We ran r2SCAN+U on Mo$_{2}$AgCaO$_{8}$ (C2) and found that its formation energy is -1.95 eV per atom.
We ran DFT (r2SCAN) on Ca3Zr2O7 (Cmc21) and found that its formation energy is -3.51 eV per atom.
When CoCuAl2 (Cmme) is calculated with DFT (r2SCAN), the formation energy is -0.35 eV per atom.
We ran r2SCAN+rVV10 on Y2Mg2Si2Te (R-3m) and found that its formation energy is -0.84 eV per atom.
When SnSi$_{23}$O$_{48}$ (Cmmm) is calculated with DFT (r2SCAN), the formation energy is -2.81 eV per atom.
We ran DFT (r2SCAN) on Sc$_{3}$K$_{3}$PoSe$_{5}$ (P2$_{1}$/m) and found that its formation energy is -1.76 eV per atom.
When Heusler SnTiCo$_{2}$ (Fm$\bar{3}$m) is calculated with DFT (r2SCAN), the formation energy is -0.37 eV per atom. When it is measured, the formation enthalpy is -154 kJ/mol (powder, 298 K, high-temperature direct synthesis calorimetry).
When W$_{3}$TaHf$_{2}$ (P6$_{3}$/mmc) is calculated with DFT (r2SCAN), the formation energy is -0.10 eV per atom.
We ran DFT (r2SCAN) on In$_{4}$Pt$_{2}$Zr$_{5}$ (Pnnm) and found that its formation energy is -0.71 eV per atom.
We ran DFT (r2SCAN) on ZrSc$_{10}$Bi$_{12}$SrO$_{36}$ (P1) and found that its formation energy is -2.51 eV per atom.
We ran r2SCAN+rVV10 on InGaN2 (I-42d) and found that its formation energy is -0.40 eV per atom.
When proustite (silver thioarsenite) is calculated with DFT (r2SCAN), the formation energy is -0.17 eV per atom. Experimentally, Ag3AsS3 (R3c) has a formation enthalpy of -111 kJ/mol, or -0.165 eV per atom (by high-temperature calorimetry).
When GaCoSc$_{2}$ (P4/mmm) is calculated with DFT (r2SCAN), the formation energy is -0.53 eV per atom.
When Y5Ni10Cu2 (Imm2) (no spin) is calculated with DFT (r2SCAN), the formation energy is -0.31 eV per atom.
We ran DFT (r2SCAN) on Li31MnO8Cl16 (P4mm) and found that its formation energy is -1.95 eV per atom.
We ran DFT (r2SCAN) on Bi$_{3}$CsO$_{5}$ (P2$_{1}$/c) and found that its formation energy is -1.36 eV per atom.